Calculated properties

the (001) Sn$_{2}$Ni$_{3}$Ag$_{2}$ surface (C2/m, no. 12) (10.2 Å film) was studied in DFT (PBE), where its E$_{vac}$ − E$_{F}$ equals 4.23 eV.

A sheet of PtS2 (P-3m1) (3 layers) was studied in PBE+D3(BJ), where its cleaving energy equals 0.61 J/m².

Within DFT (PBE), the (100) MoWTa surface (Fmm2, no. 42) (4.8 Å film) is found to have an E$_{vac}$ − E$_{F}$ of 3.96 eV.

rock-salt SnSe (Fm-3m) was studied in SCAN, where its volume equals 27.0 Å3/atom. Experimentally, SnSe (Fm-3m) has a volume of 27.27 Å³/atom (diffraction).

Within DFT (PBE), the (11$\bar{2}$0) GaInAsSb surface (R3m, no. 160) (4.4 Å film) is found to have a mean nearest-neighbour distance of 2.551 angstrom, a distance between the top and bottom atomic planes of the slab of 2.840 angstrom and a smallest interatomic separation of 2.472 angstrom.

the (10$\bar{1}$1) Al$_{2}$Mg surface (P$\bar{3}$m1, no. 164) (7.6 Å film) was studied in BLYP, where its E$_{vac}$ − E$_{F}$ equals 3.04 eV.

Within DFT (PBEsol), a neutral $\mathrm{Va_{Pd}}$ center in Pd$_{2}$Si (I4/mmm, no. 139) (under +1.5% of biaxial strain in the (001) plane, 24-atom cell) is found to have an average outward displacement of the defect's nearest neighbors of -0.026 angstrom and a largest displacement of a host atom of 0.053 angstrom.

Within PBE+D3, the (11$\bar{2}$0) GeSi$_{2}$C$_{2}$Sn surface (P3m1, no. 156) (5.3 Å film) is found to have a calculated electronic band gap of 0.00 eV.